First-principles data

Sr2Mn2OSe2F2 in I4/mmm, no. 139
functional: SevenNet-l3i5 (machine-learned potential)
remark: without LO-TO splitting
maximum zone-center phonon frequency (no LO-TO splitting): 434 cm^-1

PbSi7 in Cm, no. 8
functional: r2SCAN+SOC
remark: doubtful: the gap is so narrow that the bands may be crossed or inverted
computed minimum direct band gap: 0.418 eV

Sr3PBr3 in Pm-3m, no. 221
functional: HSE06
computed band gap: 2.32 eV

KY2NbO6 in R3
functional: MACE-MPA-0 (machine-learned potential)
formation energy: -3.09 eV per atom

HgZnSn2Sb4 in I-4, +1.5% shear strain between [110] and [001]
functional: r2SCAN+D3(BJ)-ATM
total energy per atom referenced to zero strain: 0.658 meV/atom
τ: 0.441 GPa

BaSr2CaS4 in Cmmm, no. 65
functional: r2SCAN
directional harmonic mean hole mass ⟨1/m_h*⟩⁻¹: 0.572 m_e
maximum zone-centre phonon frequency ω_max of the modelled cell: 250.3 cm^-1
ΔH_mix relative to Sr3CaS4 (Cmmm) and Ba3CaS4 (Cmmm): -1.842 meV/atom

Cd5Se4Te in R3m, no. 160
functional: HSE06
computed band gap: 0.86 eV
experiment: CdSe0.8Te0.2 (alloy, P63mc): band gap = 1.56 eV (film, optical absorption)

RuRh4Ti5 in P4/mmm
functional: optB88-vdW
electronic DOS in a window of about ±0.2 eV centered on the Fermi energy: 1.270 states/eV per atom